Simulation summary

[r2SCAN] Mo6Ga3N4 [P-6m2, #187]: bulk modulus B = 250 GPa
[the study of doping limits (r2SCAN, against HSE06's band edges)] GaAlO3 [Pna21]: n-type doping limit (E_CBM − E_F) = 0.49 eV, p-type Fermi level limit above E_v = 1.65 eV
[PBEsol+U+V (U and V by linear response)] WAl2O6 [Pbcn, #60], element: W: maximum local magnetic moment (PBEsol+U+V) = 0.00 Bohr magnetons
[r2SCAN+rVV10] Ac2Ba2GeSe2S [Pmma, #51]: net magnetic moment μ = 0.00 μB/atom
[r2SCAN] Pd5Te [C2/m, #12]: ΔE_f = -0.21 eV atom⁻¹
[r2SCAN] Cu3SbS3 [P212121]: net magnetic moment μ = 0.00 μB/atom
[r2SCAN] Ni5Cr2O8 [P-3]: volume per atom = 9.3 Å³/atom
[r2SCAN] Re2B3 [R-3m, #166]: crystallographic density D_x = 13.95 g/cm^3, energy above the convex hull of competing phases = 148 meV atom⁻¹, cohesive energy = 7.01 eV atom⁻¹, electronic DOS g(E_F) = 0.38 per eV per atom
[RPBE] ordered Ta0.5Nb0.5Pt2 [C2/m, #12], (11-2) facet: E_ads(H) from RPBE = -0.33 eV
[r2SCAN] Co5FeSi2 [P4/mmm, #123], H_i (remark: in a cell of 16 atoms): interstitial hydrogen binding energy = -1.04 eV, V(host + one H atom) − V(host) = 3.8 Å3
[HSE06 with spin-orbit coupling] TlHg2I [I4/mmm, #139]: decrease in the HSE06 bandgap on including SOC = 0.00 eV
[r2SCAN+rVV10] ordered Hg0.75Cd0.25Te [P-43m, #215]: net magnetic moment μ = 0.00 μB/atom
[r2SCAN] SnPdTh [F-43m, #216]: ΔE_f = -0.95 eV atom⁻¹
[r2SCAN] Fe4SiAs2 [I4/mcm, #140], (110) facet: WF = 5.01 eV
[the study of a defect (r2SCAN, against HSE06's band edges)] Ca3(PO4)2 (tricalcium phosphate) [P-1, #2], Vac_O: defect formation energy for a midgap Fermi level, minimized over the allowed atomic chemical potentials = 1.12 eV
[r2SCAN] Rb2Ti6O13 (rubidium hexatitanate) [C2/m, #12]: ΔE_f = -3.19 eV atom⁻¹
[HSE06] orthorhombic gadolinium pyrosilicate [Pnma, #62]: computed smallest direct band-gap energy E_g,dir = 6.87 eV
[r2SCAN+rVV10] CuHgBeAlTe4 [I-4], (101) surface: E_surf = 0.51 J/m^2
[r2SCAN+U] ilmenite-type MnGeO3 [R-3]: largest atomic magnetic moment = 4.16 Bohr magnetons, saturation magnetisation μ_0M_s = 0.00 T, E(lowest non-FM order) − E(FM) = -41 meV per magnetic atom; vs observed: ordered moment 4.6 μB (for Mn, at 4.2 K, by neutron diffraction, on a powder)
[r2SCAN] Ta5Hg [C2/m]: computed band gap = 0.00 eV
[HSE06] HfSi2N4 [P-3m1, #164]: computed smallest direct band-gap energy E_g,dir = 2.75 eV, computed band gap with SOC = 2.12 eV, crystallographic density D_x = 5.99 g/cm^3, energy above the convex hull of competing phases = 216 meV atom⁻¹
[r2SCAN] Al2TiSi [Pmma, #51]: volume per atom = 15.2 Å³/atom
[optB86b-vdW] Bi2PbO4 [P2_1, #4]: ΔE_f = -1.25 eV atom⁻¹
[r2SCAN] Al7GaLa7PbO24 [P1, #1], (10-1) facet: E_surf = 1.54 J/m^2